With DFT (PBEsol), we obtain for Ir4MnCe2As3 in P-4m2 (remark: not the ground state; without LO-TO splitting) a top optical phonon of 308 cm⁻¹.
With MACE-MPA-0 (machine-learned potential), we obtain for HfAuB4 in P6/mmm (remark: without LO-TO splitting) a top optical phonon of 709 cm⁻¹.
With DFT (PBEsol), we obtain for RbLiTeBr4Cl2 in C2 (remark: without LO-TO splitting) a top optical phonon of 285 cm⁻¹.
With HSE06 hybrid DFT, we obtain for Ir3UB2 in P6/mmm (+1.5% [0001] uniaxial strain) (remark: doubtful; without LO-TO splitting) a top optical phonon of 609 cm⁻¹.
Calculations on Sn3Pb5O8 in I4mm with SevenNet-l3i5 (machine-learned potential) (remark: without LO-TO splitting) yield a top optical phonon of 444 cm⁻¹.
With rVV10, we obtain for C10H14O4Pt in P-1 (under 4 GPa pressure) (remark: without LO-TO splitting) a top optical phonon of 3151 cm⁻¹.
With BEEF-vdW, we obtain for InGa3AsBi3 in Amm2 (remark: without LO-TO splitting) a top optical phonon of 190 cm⁻¹.
Calculations on CrAl5 in P-62m with SevenNet-0 (machine-learned potential) (remark: without LO-TO splitting) yield a top optical phonon of 321 cm⁻¹.
With MACE-MPA-0 (machine-learned potential), we obtain for Zn2GeAs3 in Cm (remark: without LO-TO splitting) a top optical phonon of 257 cm⁻¹.
With PET-OMat-S (machine-learned potential), we obtain for Sc3Pd2Hg in P4/mmm (remark: without LO-TO splitting) a top optical phonon of 242 cm⁻¹.
Calculations on Sn3SiO8 in C222 with DFT (PBEsol) (remark: without LO-TO splitting) yield a top optical phonon of 830 cm⁻¹.
With r²SCAN+D3(BJ), we obtain for β-InSe in P63/mmc (at 1 GPa) (remark: without LO-TO splitting) a top optical phonon of 234 cm⁻¹. Measurements on InSe (P63/mmc) at ambient pressure find a highest zone-centre phonon of 227 cm⁻¹ (micro-Raman at room temperature).
With PET-OMat-S+D3(BJ) (machine-learned potential), we obtain for C17Fe5PtO16 in P-1 (remark: without LO-TO splitting) a top optical phonon of 2093 cm⁻¹.
Calculations on BiZrMg in P4/nmm with PET-OMat-S (machine-learned potential) (remark: without LO-TO splitting) yield a top optical phonon of 218 cm⁻¹.
With PET-OMat-S (machine-learned potential), we obtain for Bi2Ga2Au5Ni in P3m1 (remark: doubtful: it relaxed to a cell whose proportions differ from the given one's by over 8%; without LO-TO splitting) a top optical phonon of 185 cm⁻¹.
With PET-OMAD-S (machine-learned potential), we obtain for Ag2HfS2Se in C2/m (remark: without LO-TO splitting) a top optical phonon of 334 cm⁻¹.